First-principles data

| formula | symmetry | case | experimental value | functional | average volume per atom [Å³ per atom] |
|---|---|---|---|---|---|
| VSn4 | I-42m, no. 121 | - | - | PET-OMat-S (machine-learned potential) | 24.9 |
| TiGeO4 | I-4 | -0.75% biaxial strain in the (001) plane | - | HSE06 | 21.1 |
| V4Mo3Ir | P4/mmm, no. 123 | - | - | OFR2 | 14.0 |
| ordered HfS1.5Se0.5 | Fmm2, no. 42 | under 12 GPa pressure | - | HSE06+D3(BJ) | 16.1 |
| AgInS2 | R-3m, no. 166 | - | volume = 19.76 Å³/atom (diffraction) | SCAN | 19.8 |
| TaNbRu2Ir4 | Pmm2, no. 25 | - | - | r2SCAN | 14.8 |
| MgTaIr2 | P4/mmm, no. 123 | - | - | PBEsol | 15.5 |
| 2H-NbS2 | - | - | - | rVV10 | 20.2 |